{"formula": "Li3Sc4O5", "sg": "P-3m1", "xc": "r²SCAN+rVV10", "V/N [Å³ per atom]": 12.5}
{"formula": "orthorhombic Y2Mo3O12", "sg": "Pbcn", "expt.": "Y2Mo3O12 (P-421m): volume = 16.54 Å³/atom (293 K, diffraction)", "xc": "DFT-r2SCAN", "V/N [Å³ per atom]": 20.9}
{"formula": "ordered InTe0.5Se2.5", "sg": "R3m", "xc": "r²SCAN+rVV10", "V/N [Å³ per atom]": 27.5}
{"formula": "ordered Ge0.25Si0.75", "sg": "P-3m1", "xc": "r²SCAN+rVV10", "V/N [Å³ per atom]": 20.6}
{"formula": "Sc5Ta2N8", "sg": "Immm", "xc": "DFT-r2SCAN", "V/N [Å³ per atom]": 11.7}
{"formula": "Zr7C4N2S2", "sg": "P-3m1", "xc": "DFT-r2SCAN", "V/N [Å³ per atom]": 14.5}
{"formula": "HgTiO3", "sg": "R-3c", "xc": "r²SCAN+U", "V/N [Å³ per atom]": 11.4}
{"formula": "ZnGeSe3", "sg": "P222_1", "xc": "DFT-r2SCAN", "V/N [Å³ per atom]": 25.3}
{"formula": "Ge3MoTe3O2F16", "sg": "C2", "xc": "r²SCAN+rVV10", "V/N [Å³ per atom]": 15.0}
{"formula": "α-Al2O3", "sg": "R-3c", "expt.": "volume = 8.50 Å³/atom (diffraction)", "xc": "PBE0", "V/N [Å³ per atom]": 8.5}
{"formula": "WN2", "sg": "P6_3/mmc", "expt.": "WN2 (R-3m): volume = 13.18 Å³/atom (diffraction)", "xc": "DFT-HSE06", "V/N [Å³ per atom]": 9.4}
{"formula": "CaLaAlGeN4", "sg": "P21", "xc": "DFT-HSE06", "V/N [Å³ per atom]": 13.5}
{"formula": "YAl3C3", "sg": "P-31m", "xc": "DFT-r2SCAN", "V/N [Å³ per atom]": 13.3}
{"formula": "Mg3Ta2Mo2Si2N10", "sg": "P-3m1", "case": "no spin", "xc": "DFT-r2SCAN", "V/N [Å³ per atom]": 10.2}
{"formula": "CuGaGe2P4", "sg": "I-4", "xc": "r²SCAN+rVV10", "V/N [Å³ per atom]": 19.2}
{"formula": "Ba6CdNi2W3O18", "sg": "P-3m1", "xc": "DFT-r2SCAN", "V/N [Å³ per atom]": 13.6}